Pb3Bi(PO4)3 (Cc) was studied in revPBE+D3 (remark: it relaxed far from the starting structure), where its a equals 10.427 Å, its b-axis lattice constant equals 14.706 Å, its unit-cell edge length c equals 9.023 Å and its angle between the a and c axes equals 125.10 degrees. Within MS2, Ni3Si (Pm-3m) is found to have an a of 3.458 Å. When it is measured, a = 3.5 Å (L1_2). thio-LISICON Li4GeS4 was studied in optB88-vdW, where its a equals 14.037 Å, its b-axis lattice constant equals 7.729 Å and its unit-cell edge length c equals 6.180 Å. As measured, it has a = 14.034, b = 7.755, c = 6.15 Å (diffraction, on the paper's own axes). Within optB86b-vdW, TlCuSe2 (I-42d) is found to have an a of 5.911 Å and a unit-cell edge length c of 11.909 Å. As measured, TlCuSe2 (I-42d) has a = 5.83 Å (chalcopyrite, 300 K). Within B3LYP, 1T-HfTe2 (P-3m1) (remark: it relaxed far from the starting structure) is found to have an a of 4.102 Å and a unit-cell edge length c of 11.420 Å. Experimentally, it has a = 3.95, c = 6.66 Å (hexagonal). Within BEEF-vdW, GdScO3 (Pnma) is found to have an a of 5.798 Å, a b-axis lattice constant of 8.043 Å and a unit-cell edge length c of 5.538 Å. Experimentally, GdScO3 (Pnma) has a = 5.745, b = 7.931, c = 5.481 Å (orthorhombic perovskite, Pnma setting, powder X-ray diffraction, on the paper's own axes). Within rVV10, Bi2I4O13 (P2_12_12_1) is found to have an a of 5.726 Å, a b-axis lattice constant of 12.484 Å and a unit-cell edge length c of 17.070 Å. In the lab, it shows a = 5.683, b = 12.394, c = 16.849 Å (163 K, diffraction, on the paper's own axes). Tl3VS4 (I-43m) was studied in HSE06, where its a equals 7.639 Å. In experiments on it, a = 7.51 Å. Within OFR2, zinc-blende CuBr is found to have an a of 5.587 Å. Measurements on it find a = 5.691 Å (sphalerite, 298 K). K3Cu3Th2S7 (Cmcm) was studied in PBEsol, where its a equals 4.002 Å, its b-axis lattice constant equals 14.054 Å and its unit-cell edge length c equals 24.367 Å. wurtzite ZnO was studied in r²SCAN+D3, where its a equals 3.225 Å and its unit-cell edge length c equals 5.191 Å. In experiments on it, a = 3.25, c = 5.19 Å (zincite). Ni3B (Pnma) was studied in vdW-DF-cx, where its a equals 5.143 Å, its b-axis lattice constant equals 6.568 Å and its unit-cell edge length c equals 4.352 Å. In experiments on it, a = 5.227, b = 6.613, c = 4.39 Å (powder XRD, on the paper's own axes). EuZn2P2 (P-3m1) was studied in PBE0, where its a equals 4.086 Å and its unit-cell edge length c equals 7.004 Å. In the lab, it shows a = 4.085, c = 7.002 Å (trigonal anti-La2O3 (CaAl2Si2) type, single crystal, 213 K, single-crystal X-ray diffraction). Within revPBE, Ba3Ho2P4S16 (Pbcn) is found to have an a of 19.798 Å, a b-axis lattice constant of 10.594 Å and a unit-cell edge length c of 12.962 Å. In the lab, it shows a = 19.088, b = 10.248, c = 12.565 Å (293 K, diffraction, on the paper's own axes). Within r²SCAN+rVV10, Mg2Cu (Fddd) is found to have an a of 5.207 Å, a b-axis lattice constant of 8.934 Å and a unit-cell edge length c of 18.158 Å. In experiments on it, a = 9.07 Å (oF48, on the paper's own axes). Within revPBE, berndtite (SnS2) (P-3m1) (remark: it relaxed far from the starting structure) is found to have an a of 3.729 Å and a unit-cell edge length c of 8.588 Å. In experiments on SnS2 (P-3m1), a = 3.65, c = 5.9 Å (1T layered).